DFT results

silver monoxide in C2/m, no. 12
functional: rev-vdW-DF2
atomic volume: 13 Å^3/atom
lab value: AgO (C2/c): volume 13.33 Å³/atom (diffraction)

SnWO4 in I41md
functional: CHGNet 0.3.0 (machine-learned potential)
atomic volume: 13 Å^3/atom
lab value: SnWO4 (Pnna): volume 13.65 Å³/atom (diffraction)

strontium calcium tin oxide Sr3Ca3Sn2O in P-3m1, no. 164, 2/2 superlattice
functional: PBEsol
atomic volume: 28 Å^3/atom

MgAsP in I212121, 1 + 1 superlattice
functional: LDA
atomic volume: 22 Å^3/atom

hafnium zirconium iron selenide Hf3Zr3FeSe2 in P31m, no. 157, 2/2 superlattice
functional: r2SCAN+rVV10
atomic volume: 19 Å^3/atom

Co-Ag compound Co2Ag in I4/mmm, no. 139
functional: WC
atomic volume: 13 Å^3/atom

ScInNb2O8 in P2, 1 + 1 superlattice
functional: HSE06
atomic volume: 12 Å^3/atom

Sr4Ag4AsPBi2 in P3m1, no. 156, 1/1 superlattice
functional: OFR2
atomic volume: 26 Å^3/atom

La-Ce-Pt compound LaCePt8 in P4/mmm, no. 123, 1/1 superlattice
functional: optPBE-vdW
atomic volume: 19 Å^3/atom

iridium germanide IrGe in P63/mmc, no. 194
functional: WC
atomic volume: 16 Å^3/atom
lab value: IrGe (Pnma): volume 15.37 Å³/atom (diffraction)

YCrO4 in I41/amd
functional: SevenNet-l3i5 (machine-learned potential)
atomic volume: 14 Å^3/atom
lab value: volume 13.17 Å³/atom (diffraction)

iridium silicide Ir3Si2 in P-3m1, no. 164
functional: r2SCAN
atomic volume: 14 Å^3/atom

SnAg2AsP in P2/m, no. 10, 1/1 superlattice
functional: PBEsol
atomic volume: 20 Å^3/atom

cubic perovskite calcium titanium oxide
functional: HSE06
atomic volume: 11 Å^3/atom
lab value: CaTiO3 (Pnma): volume 11.18 Å³/atom (298 K, diffraction)

Ta-Re-W-Cr compound Ta4ReWCr2 in Pmm2, no. 25
functional: HSE06
atomic volume: 16 Å^3/atom

LiNbRuPb in F-43m
functional: HSE06
atomic volume: 16 Å^3/atom